We ran HSE06 on Cd2Hg2STe3 (Pmm2) and found that its theoretical largest spacing between adjacent energy levels near the Fermi level is 0.606 eV and its theoretical ε(lowest unoccupied) − ε(highest occupied) is 0.606 eV.
When a free-standing 2D crystal of ordered Hf₀.₅Zr₀.₅SSe is calculated with HSE06, the theoretical largest spacing between adjacent energy levels near the Fermi level is 1.607 eV and the theoretical ε(lowest unoccupied) − ε(highest occupied) is 1.607 eV.
When a F-on-O substitution in LiH₂OCl (No. 51) (sublattice concentration 1/8) is calculated with BLYP, the theoretical largest spacing between adjacent energy levels near the Fermi level is 4.919 eV and the theoretical ε(lowest unoccupied) − ε(highest occupied) is 0.000 eV.
We ran HISS on a neutral O self-interstitial in Ba₃Ti₂PbO₉ (barium titanium lead oxide) (No. 38) (periodic cell with 30 atoms) and found that its theoretical largest spacing between adjacent energy levels near the Fermi level is 2.895 eV and its theoretical ε(lowest unoccupied) − ε(highest occupied) is 2.895 eV.
In the lab, CdSnAs2 (I-42d) shows a band gap of 0.26 eV. When chalcopyrite cadmium tin arsenide (No. 122) is calculated with HSE06 (remark: doubtful), the theoretical largest spacing between adjacent energy levels near the Fermi level is 0.292 eV and the theoretical ε(lowest unoccupied) − ε(highest occupied) is 0.292 eV.
We ran HSE06 on pyrite-type GeN2 (Pa-3) and found that its theoretical largest spacing between adjacent energy levels near the Fermi level is 3.898 eV and its theoretical ε(lowest unoccupied) − ε(highest occupied) is 3.898 eV.
When a S-on-N substitution in Th₂NBiO (No. 119) (sublattice concentration 1/5) is calculated with WC, the theoretical largest spacing between adjacent energy levels near the Fermi level is 0.378 eV and the theoretical ε(lowest unoccupied) − ε(highest occupied) is 0.000 eV.
When a Mg-on-Li substitution (site 1 of 2) in lithium hexafluoroplumbate (No. 146) (sublattice concentration 1/8) is calculated with MS1, the theoretical largest spacing between adjacent energy levels near the Fermi level is 4.164 eV.
When a Se-on-S substitution (site 1 of 4) in Bi₃InS₆ (bismuth indium sulfide) (No. 36) (sublattice concentration 1/24) is calculated with HSE06, the theoretical largest spacing between adjacent energy levels near the Fermi level is 2.062 eV and the theoretical ε(lowest unoccupied) − ε(highest occupied) is 2.062 eV.
We ran HSE06 on a neutral H interstitial in RbTlS (R3m) (36-atom cell) and found that its theoretical largest spacing between adjacent energy levels near the Fermi level is 1.691 eV, its theoretical ε(lowest unoccupied) − ε(highest occupied) is 0.328 eV, its net spin magnetisation per cell is 1 μ_B and its largest local magnetic moment (spin contribution) is 0.120 μ_B.
We ran PBE0-1/3 on ordered In₀.₅Ga₀.₅MnO₃ (No. 146) (remark: doubtful) and found that its theoretical largest spacing between adjacent energy levels near the Fermi level is 2.845 eV.
We ran SG4 on an Ag-on-Cu substitution in YCuO₃ (yttrium copper oxide) (No. 57) (sublattice concentration 1/8) and found that its theoretical largest spacing between adjacent energy levels near the Fermi level is 1.006 eV and its theoretical ε(lowest unoccupied) − ε(highest occupied) is 1.006 eV.
Measurements on CaTaNO2 (Pnma) find an optical gap of 2.4 eV (powder, diffuse reflectance onset). When CaTaNO₂ (No. 140) is calculated with HSE06, the theoretical largest spacing between adjacent energy levels near the Fermi level is 2.293 eV and the theoretical ε(lowest unoccupied) − ε(highest occupied) is 2.293 eV.
When Al substituting for Zn in MnZnTi2O6 (R3) (1 in 4) is calculated with r2SCAN, the theoretical largest spacing between adjacent energy levels near the Fermi level is 1.517 eV and the theoretical ε(lowest unoccupied) − ε(highest occupied) is 0.000 eV.
When undoped Ba2InSbSe5 (orthorhombic) is measured, the band gap is 1.92 eV. We ran rev-vdW-DF2 on a Br-on-Se substitution (next to 1 In and 2 Sb) in Ba₂InSbSe₅ (No. 4) (sublattice concentration 1/20) (remark: doubtful: the cells may differ in a second way, such as a distortion that only some of them made, so their differences needn't come from the stated change) and found that its theoretical largest spacing between adjacent energy levels near the Fermi level is 0.678 eV and its theoretical ε(lowest unoccupied) − ε(highest occupied) is 0.000 eV.
Measurements on undoped SiC (2H, P63mc) find a band gap of 3.3 eV. When O substituting for C in 2H-SiC (P63mc) (1 in 18) is calculated with PBEsol, the theoretical largest spacing between adjacent energy levels near the Fermi level is 1.875 eV and the theoretical ε(lowest unoccupied) − ε(highest occupied) is 0.000 eV.